Simulation summary

CaInBr3 (Cmcm) by GGA-PBEsol (remark: without LO-TO splitting) => highest Γ-point phonon frequency 210 cm-1
rock-salt yttrium monosulfide (Fm-3m) by r2SCAN meta-GGA => volume 21 Å3/atom [lab value: volume = 20.65 Å³/atom (diffraction)]
La6As3P (Cm), +1.5% uniaxial strain along [100], other dimensions held by SevenNet-0 (machine-learned potential) => strain energy Es 1.178 meV/atom, uniaxial stress (tension positive) 0.795 GPa
LuSb2O4Cl (P4/mmm) by r2SCAN+D3(BJ) => directionally averaged hole effective mass (harmonic mean) 0.780 m0
strontium vanadium palladium sulfide (SrV2PdS8) (P-3) by LDA+U => computed VBM–CBM gap 0.4 eV
copper zirconium arsenide (Cu2ZrAs2) (P-3m1) by SG4 (remark: without LO-TO splitting) => highest Γ-point phonon frequency 248 cm-1
LiSr2NS (P4/mmm) by r2SCAN meta-GGA => electron band mass 0.30 m0
Li2BrClF8 (P-4) by PET-MAD-S 1.6 (machine-learned potential) (remark: doubtful: it relaxed to a cell whose proportions differ from the given one's by over 8%) => Hill shear modulus 8.88 GPa, VRH-averaged elastic modulus E 22.79 GPa, maximum phonon frequency at Γ (simulation cell) 560.5 cm-1, polycrystalline Poisson's ratio ν (Hill average) 0.283, longitudinal wave velocity of the polycrystalline aggregate 3.307 km/s, aggregate shear-wave velocity VS 1.818 km/s